DFT results

1. AgInTe2 (P-4m2): r2SCAN-L calculated band gap 0.18 eV [measured: AgInTe2 (chalcopyrite, I-42d): band gap = 0.95 eV (thermal gap at 0 K)]
2. Ti3PtAu2 (P4/mmm), at the lattice parameters of Sc3PtAu2: r2SCAN meta-GGA calculated band gap 0.00 eV
3. ZrTiVN3 (P3m1), ε_biax = -4.5% in the (11-20) plane, all other strains zero: DFT (PBEsol) calculated band gap 0.00 eV
4. TiMo2Se6 (P3m1), +5.4% shear strain between [1-100] and [11-20]: HSE06+D3(BJ) calculated band gap 0.00 eV
5. CaPdAuGa2 (I-4m2), under 2.5 GPa pressure: HSE03 calculated band gap 0.00 eV
6. CdClI (P-1), Cm-type order, 58% pairs of dissimilar atoms: HSE06+D3 calculated band gap 3.45 eV
7. Y2NiAl4Ge2 (I4/mmm), -3.6% (110) biaxial strain: WC calculated band gap 0.00 eV
8. PtPd5 (P-62m), on the lattice of PtAg5: r2SCAN meta-GGA calculated band gap 0.00 eV
9. MoTlOCl4 (C2), uniaxially strained by +3% along [001], zero transverse strain: r2SCAN50 calculated band gap 4.67 eV
10. 3R-MoSe2, +1% uniaxial deformation along [0001]: HLE17 calculated band gap 1.20 eV [measured: MoSe2 (3-layer polytype, R3m): optical gap = 1.4 eV (nanostructure, 2 layers, 4 K, photoluminescence)]
11. GaSbO4 (C2/m): HSE06 hybrid DFT calculated band gap 3.22 eV
12. CrPt9Au2 (P4/mmm): HISS calculated band gap 0.00 eV